Crystal; Symmetry; System; Functional; Result; measured
Ag2CdSiO4; I-4; -; r2SCANh; magnetization M 0.00 Bohr magnetons per atom; -
Rb2Sn3O7; Pnma; -; G0W0@r2SCAN; calculated Eg (G0W0) 4.16 eV; -
Ba3Ta2O8(11-20); R-3m; -; DFT-r2SCAN; E_surf 0.65 J/m²; -
cubic perovskite RbPaO3(100); -; -; r2SCAN+rVV10; ionization potential 4.30 eV; -
Rb2LiVO4; Cmc21; -; DFT-HSE06; calculated band gap 5.63 eV; band gap 3.8 eV (orthorhombic Cmc21, powder, UV-vis-NIR diffuse reflectance)
Bi2InNbO7; Imma; -; DFT-r2SCAN; formation energy -1.92 eV atom⁻¹; -
BeGa2SiN4(102); I-4; -; DFT-r2SCAN; E_surf 2.34 J/m²; -
SrCd15Zn16Se32; I-4m2; -; HSEsol; formation energy -0.81 eV atom⁻¹; -
Hf2ZnN(0001); P63/mmc; -; RPBE; RPBE E_ads(N2, molecular) -1.87 eV; -
La2Al2Sn(110); P4/mbm; -; DFT-r2SCAN; WF 3.70 eV; -
Ni2Si (dinickel silicide); I4/mmm; (310) facet, NM calculation; DFT-r2SCAN; E_surf 1.73 J/m²; -
HfAs2 (hafnium diarsenide); P4/nmm; -; DFT-r2SCAN; mean atomic volume 18.9 Å3/atom; -